Benchmark for Pt2CdZn (P4/mmm)

Lattice constant a. Calculations give 2.947 Å with PBE, 2.902 Å with PBEsol and 2.923 Å with r2SCAN. Measurements give 2.9 Å (diffraction).

Lattice constant c. Calculations give 7.244 Å with PBEsol, 7.376 Å with PBE and 7.275 Å with r2SCAN. Experiment gives 7.24 Å (Guinier powder diffraction).

Volume. Calculations give 15.26 Å³/atom with PBEsol, 15.4 Å³/atom with r²SCAN+D3(BJ)-ATM+SOC, 15.28 Å³/atom with PET-OMAD-S (machine-learned potential), 15.55 Å³/atom with r2SCAN, 15.32 Å³/atom with PBEsol+SOC, 16.07 Å³/atom with PW91, 16.04 Å³/atom with MACE-MPA-0 (machine-learned potential), 16.07 Å³/atom with PET-OMat-S (machine-learned potential), 14.8 Å³/atom with LDA and 16.01 Å³/atom with PBE. Experiment gives 15.22 Å³/atom (diffraction).